Calculated properties

* ordered Si0.5Ge0.5 (space group R-3m, rhombohedral): PBEsol V/N 21.3 Å^3/atom
* cubic BAs (space group F-43m), -1.2% biaxial strain in the (111) plane: r²SCAN V/N 13.4 Å^3/atom [expt.: unstrained BAs (F-43m): volume = 13.63 Å³/atom (diffraction)]
* MgAgAs-type ScAuSn, under an applied pressure of 0.5 GPa: optB88-vdW V/N 23.0 Å^3/atom [expt.: ScAuSn (F-43m) at ambient pressure: volume = 22.04 Å³/atom (diffraction)]
* Nb2C (space group P-3m1): r²SCAN V/N 14.1 Å^3/atom